Calculated properties

monoclinic Ti2IrPdSi4 in Pm, no. 6, -1.5% uniaxial strain along [010] by DFT-PBE => volume per atom 14.7 Å³/atom
Ti2N in R-3m by PET-MAD-S 1.6 (machine-learned potential) => volume per atom 12.5 Å³/atom [experiment: Ti2N (I41/amd): volume = 12.58 Å³/atom (diffraction)]
rhombohedral TiBiSc2O6 in R3, no. 146 by DFT-PBEsol => volume per atom 12.3 Å³/atom
trigonal ordered Cd0.5Zn0.5O in P3m1, no. 156, +0.75% biaxial strain in the (10-10) plane by revPBE+D3 => volume per atom 14.8 Å³/atom